Compound & Space group & System & experiment & Method & Remark & Result \\
\hline
PdBaI$_{4}$O$_{12}$ & P1, #1 & neutral O vacancy (site 9 of 12), supercell size: 36 atoms & undoped PdBaI4O12 (P1): band gap 1.97 eV (UV-vis diffuse reflectance) & HSE12s & - & theoretical largest energy gap near the Fermi level 3.215 eV; theoretical electronic gap between occupied and empty levels 3.215 eV \\
Ga$_{7}$MgBa$_{2}$ & P$\bar{4}$m2, #115 & La incorporated on the Ba sublattice, La doping level: 25% & - & TM & doubtful & density of electronic states g(E) within roughly 0.4 eV on either side of the Fermi level 0.322 states/eV per atom \\
MnCu$_{2}$SiSe$_{4}$ & I$\bar{4}$2m, #121 & - & - & r2SCANh & - & theoretical largest energy gap near the Fermi level 1.707 eV; theoretical electronic gap between occupied and empty levels 1.707 eV; maximum local spin moment 4.447 Bohr magnetons \\
NiRh$_{5}$Ta$_{2}$ & Pbam, #55 & Fe incorporated on the Ni sublattice, 1/4 substitution & - & DFT (r2SCAN) & doubtful & total spin magnetic moment of the cell 2.176 Bohr magnetons \\
RhCoNiAl3 & P4mm & - & - & BEEF-vdW & - & density of electronic states g(E) within roughly 0.2 eV on either side of the Fermi level 0.402 states/eV per atom; spin polarization around the Fermi energy 16.34 %; maximum local spin moment 0.499 Bohr magnetons \\
Cu$_{2}$Ag & Fd$\bar{3}$m, #227 & Au incorporated on the Ag sublattice, 1/8 substitution & - & hybrid DFT (HSE06) & doubtful: it includes the strain energy of another functional's geometry & energy of substitution -0.21 eV \\
ScYLa$_{2}$O$_{6}$ & P2$_{1}$/c, #14 & - & - & DFT (PBEsol) & - & atomic volume 14.0 Å³ per atom \\
NbHf$_{3}$C$_{2}$Si$_{2}$ & P3m1, #156 & (11$\bar{2}$0) surface, d$_{slab}$ = 6.4 Å & - & optB88-vdW & - & density of electronic states g(E) within roughly 0.2 eV on either side of the Fermi level 0.570 states/eV per atom \\
SnTiZn$_{2}$Na$_{4}$S$_{2}$Se$_{6}$ & Cm, #8 & - & - & optB88-vdW & doubtful: it includes the strain energy of another functional's geometry & energy relative to the composition-weighted average of Na$_{2}$ZnSnSSe$_{3}$ and Na$_{2}$ZnTiSSe$_{3}$ in their Cm forms 0.421 meV per atom \\
Mg$_{2}$SrAsP & Cmmm, #65 & - & - & MACE-MPA-0 (machine-learned potential) & - & ΔH$_{f}$ -0.82 eV per atom \\
Ba3HfZrO7 & Cmcm & - & - & DFT (r2SCAN) & - & m$_{e}$* 0.54 m_e \\
MgRb$_{2}$HF$_{3}$ & Immm, #71 & (1 0 0) surface, d$_{slab}$ = 10.1 Å & - & HISS+SOC & doubtful: it includes the strain energy of another functional's geometry & surface energy σ 0.36 J m-2 \\
YCu2Al3 & P6/mmm & Hg substituting for Al, 1 in 18 & - & DFT (PBEsol) & - & density of electronic states g(E) within roughly 0.4 eV on either side of the Fermi level 0.271 states/eV per atom \\
InSc$_{3}$O & R$\bar{3}$m, #166 & - & - & HISS & - & density of electronic states g(E) within roughly 0.4 eV on either side of the Fermi level 0.599 states/eV per atom \\
Sc4CSe3 & Cmmm & neutral Sc vacancy (13-fold site), 32-atom cell, from the pure elements & - & DFT (PBEsol) & - & formation energy 3.42 eV \\
TiAgYS$_{4}$ & Imma, #74 & - & - & PET-OMat-S (machine-learned potential) & - & Voigt–Reuss–Hill shear modulus 22.60 GPa; VRH Young's modulus 60.42 GPa; highest Γ-point phonon frequency of the simulation cell 331.6 cm-1; Poisson's ratio (Hill) 0.337; polycrystalline P-wave velocity 4.810 km s⁻¹; aggregate shear-wave velocity V$_{S}$ 2.388 km s⁻¹ \\
MnP-type NiSi & Pnma & neutral Si vacancy, 32-atom cell, Si-rich & - & DFT-LDA & doubtful: it includes the strain energy of another functional's geometry & formation energy 2.55 eV \\
Al$_{5}$GaP$_{5}$As & Pm, #6 & Sb incorporated on the P sublattice (site 3 of 5), 1/10 substitution & - & DD-r2SCANH & - & theoretical largest energy gap near the Fermi level 1.952 eV; theoretical electronic gap between occupied and empty levels 1.952 eV \\
KCr4O8 & I4/m & Fe substituting for Cr, 12.5% Fe & - & r2SCAN+rVV10 & - & density of electronic states g(E) within roughly 0.4 eV on either side of the Fermi level 0.310 states/eV per atom; spin polarization around the Fermi energy 80.67 %; total spin magnetic moment of the cell 20 Bohr magnetons; maximum local spin moment 3.267 Bohr magnetons \\
Al$_{3}$CuAg & P$\bar{3}$m1, #164 & (10$\bar{1}$0) surface, d$_{slab}$ = 11.0 Å & - & optPBE-vdW & - & electron work function 4.62 eV \\
HfCuTlS$_{3}$ & Cmcm, #63 & - & a = 3.694, b = 14.03, c = 9.75 Å (single crystal, single-crystal X-ray diffraction, on the paper's own axes) & DFT (r2SCAN) & - & length of lattice vector a 3.704 Å; lattice constant b 14.25 Å; lattice parameter c 9.760 Å \\
BeP$_{2}$ & P4$_{1}$2$_{1}$2, #92 & (0 0 1) surface, d$_{slab}$ = 4.2 Å & - & HSEsol & - & theoretical E$_{g}$ (direct) 2.481 eV \\
CsVSe3 & C2221 & neutral V interstitial, 40-atom cell & - & DFT (r2SCAN) & - & maximum displacement of a host atom from its unrelaxed position 1.034 Å \\
Mn$_{3}$VTe$_{8}$ & - & Ga incorporated on the Mn sublattice in a sheet, 1/9 substitution & - & r2SCAN+rVV10 & doubtful & total spin magnetic moment of the cell 27.88 Bohr magnetons \\